First-principles data

When Ru<sub>5</sub>TiSi<sub>4</sub> (space group No. 123) is calculated with PBEsol, the resistivity ρ at 300 K is 10.8 μΩ-cm.
We ran PBEsol on cubic ReO<sub>3</sub> (space group No. 221) (uniaxial strain ε = +1.5% along [111]) and found that its D(E) averaged from about 0.2 eV below to about 0.2 eV above E<sub>F</sub> is 0.220 states/eV per atom, its average electron speed at the Fermi level is 8.687 10⁵ m/s, its direction-averaged ω<sub>p</sub> is 5.794 eV, its intraband plasma frequency ω<sub>p</sub> (E ∥ ab) is 5.757 eV, its Drude plasma frequency for light polarized along c is 5.867 eV and its mean ρ<sub>0</sub> × λ over crystal directions is 13.04 10⁻¹⁶ Ω m². Experiment gives ReO3 (Pm-3m) a plasma energy of 5.5 eV (by Drude analysis of optical data, on a bulk sample). Experiment gives unstrained ReO3 (Pm-3m) a plasma energy of 5.5 eV.
When Cs<sub>2</sub>LiInCl<sub>6</sub> (space group No. 164) is calculated with HSE06, the a-axis lattice constant is 7.434 Å, the unit-cell edge length c is 6.301 Å, the density is 3.306 g cm⁻³, the mean NN distance is 2.769 Å, the minimum first-shell coordination distance d<sub>min</sub> of Cl is 2.523 Å and the maximum first-shell bond length around chlorine is 2.588 Å.
We ran PET-OMAD-S (machine-learned potential) on L12 Ag<sub>3</sub>In and found that its volume is 17.8 A^3/atom. Measurements on it find a volume of 17.79 Å³/atom (diffraction).
We ran PET-MAD-S 1.6 (machine-learned potential) on CdInGaTe<sub>2</sub>S<sub>2</sub> (space group No. 1) and found that its min. optical phonon freq. at Γ (imag. as negative) is 58.91 1/cm.
We ran PBEsol on MgZnSi<sub>2</sub>As<sub>4</sub> (space group No. 7) (remark: doubtful) and found that its mean clamped-ion dielectric constant is 11.43 and its directionally averaged long-wavelength refractive index is 3.380.
We ran r2SCAN on Ca2ThS4 (space group Cmmm) (-1.5% uniaxial strain along [001]) and found that its volume is 27.3 A^3/atom.
When PbCdSnS<sub>3</sub> (space group No. 156) (under biaxial strain of +1.5% in the (0001) plane, other dimensions fixed) is calculated with PBEsol (remark: without LO-TO splitting), the top zone-centre optical mode is 232 1/cm.
When BaCaPt<sub>2</sub>N<sub>2</sub> (space group No. 115) is calculated with PBEsol (remark: doubtful), the e-ph resistivity at 300 K (I ∥ ab) is 3.927 μΩ-cm, the phonon-limited electrical resistivity ρ<sub>c</sub> at 300 K is 197.3 μΩ-cm, the EPC constant λ is 0.113 and the 300 K electron mean free path is 29.22 nm.
We ran PBEsol on famatinite-type In<sub>0.75</sub>Ga<sub>0.25</sub>As (space group No. 121) and found that its min. optical phonon freq. at Γ (imag. as negative) is 52.42 1/cm, its direction-averaged lattice contribution to the thermal conductivity at 300 K is 15.29 W/(m K), its κ<sub>L</sub> perpendicular to c at 300 K is 15.58 W/(m K), its c-axis lattice thermal conductivity at 300 K is 14.72 W/(m K) and its lattice thermal conductivity (κ<sub>xx</sub> + κ<sub>yy</sub> + κ<sub>zz</sub>)/3 at 300 K with one isotope per element is 15.32 W/(m K). Experimentally, In0.75Ga0.25As (alloy, F-43m) has a thermal conductivity of 0.08 W/(cm K) (polycrystal, 300 K).
We ran MACE-MPA-0 (machine-learned potential) on Pt<sub>5</sub>InP (space group No. 123) and found that its formation enthalpy is -0.45 eV/atom.
We ran DD-RSH-CAM on Ba2La4SO7 (space group R3m) and found that its calculated lowest direct bandgap is 5.712 eV.
We ran SCAN+rVV10 on K<sub>2</sub>SiGeH<sub>6</sub> (space group No. 6) and found that its hole conductivity effective mass (directional harmonic mean) is 1.336 m0.
We ran LDA (VWN) on Hf<sub>2</sub>ZrAlC<sub>4</sub> (space group No. 47) and found that its D(E) averaged from about 0.2 eV below to about 0.2 eV above E<sub>F</sub> is 0.390 states/eV per atom.
We ran PBEsol on BaAgGa<sub>3</sub> (space group No. 119) and found that its formation enthalpy is -0.41 eV/atom.
We ran HSE06 on Sr<sub>3</sub>CaS<sub>2</sub>O<sub>2</sub> (space group No. 65) and found that its average electron effective mass is 0.42 m0.
We ran MS-PBEl on TiNiAs (space group No. 194) (at the lattice parameters of HfNiAs) and found that its net spin moment is 0.06 μ_B/atom.
We ran MACE-MPA-0 (machine-learned potential) on CoSi (space group No. 71) (+1.12% shear deformation between [010] and [001]) (remark: without LO-TO splitting) and found that its top zone-centre optical mode is 420 1/cm. Experiment gives unstrained CoSi (P213) a highest zone-centre phonon of 420 cm⁻¹ (single crystal, infrared reflectivity).
When Cr<sub>7</sub>Ge (space group No. 200) is calculated with r2SCAN, the ν<sub>H</sub> is 0.303, the longitudinal sound velocity v<sub>l</sub> (polycrystalline) is 7.293 km/s, the isotropic aggregate V<sub>S</sub> is 3.876 km/s and the Debye characteristic temperature from elastic data is 568.7 K.
We ran PBEsol on LuNbN<sub>2</sub> (space group No. 194) and found that its volume is 11.4 A^3/atom.
We ran PBEsol on YCuGa<sub>5</sub> (space group No. 123) and found that its D(E) averaged from about 0.2 eV below to about 0.2 eV above E<sub>F</sub> is 0.386 states/eV per atom.
When AgNi<sub>2</sub>Si (space group No. 140) is calculated with PBEsol, the calculated band gap E<sub>g</sub> is 0.00 eV.
When MgP<sub>4</sub>O<sub>8</sub> (space group No. 2) is calculated with r2SCAN, the density is 2.666 g cm⁻³, the mean NN distance is 1.654 Å, the a-axis lattice constant is 5.717 Å, the lattice constant b is 5.844 Å and the mean P-site bond distance (CN = 6) is 2.188 Å.
When VIr<sub>3</sub>Al<sub>2</sub> (space group No. 123) is calculated with AM05, the volume is 13.4 A^3/atom.
We ran SevenNet-0 (machine-learned potential) on NbAsS (space group No. 71) (uniaxial strain ε = -3% along [001]) and found that its volume is 17.6 A^3/atom.
We ran rev-vdW-DF2 on Ta<sub>3</sub>ZrW<sub>2</sub> (space group No. 123) (uniaxial strain ε = +3% along [001]) and found that its D(E) averaged from about 0.2 eV below to about 0.2 eV above E<sub>F</sub> is 0.968 states/eV per atom.
When Sr<sub>2</sub>MgCu (space group No. 99) is calculated with PBEsol (remark: without LO-TO splitting), the top zone-centre optical mode is 221 1/cm.
We ran PET-MAD-S 1.6 (machine-learned potential) on InGaAlSb3 (space group Cc) and found that its formation enthalpy is -0.24 eV/atom.
We ran PBEsol on Cu<sub>2</sub>Pt<sub>3</sub> (space group No. 164) and found that its min. optical phonon freq. at Γ (imag. as negative) is 75.09 1/cm.
When PbSi<sub>4</sub>C<sub>5</sub> (space group No. 82) is calculated with PET-OMAD-S+D3(BJ) (machine-learned potential), the min. optical phonon freq. at Γ (imag. as negative) is 175.7 1/cm, the direction-averaged lattice contribution to the thermal conductivity at 300 K is 106.0 W/(m K), the κ<sub>L</sub> perpendicular to c at 300 K is 106.5 W/(m K), the c-axis lattice thermal conductivity at 300 K is 104.9 W/(m K) and the lattice thermal conductivity (κ<sub>xx</sub> + κ<sub>yy</sub> + κ<sub>zz</sub>)/3 at 300 K with one isotope per element is 111.8 W/(m K).
When HfCu<sub>3</sub>SeS<sub>3</sub> (space group No. 160) is calculated with PBEsol, the bulk modulus B<sub>0</sub> is 37 GPa.
When NbZrTa2N4 (space group Pmm2) (on the lattice of HfZrTa2N4) is calculated with r2SCAN, the D(E) averaged from about 0.2 eV below to about 0.2 eV above E<sub>F</sub> is 0.324 states/eV per atom.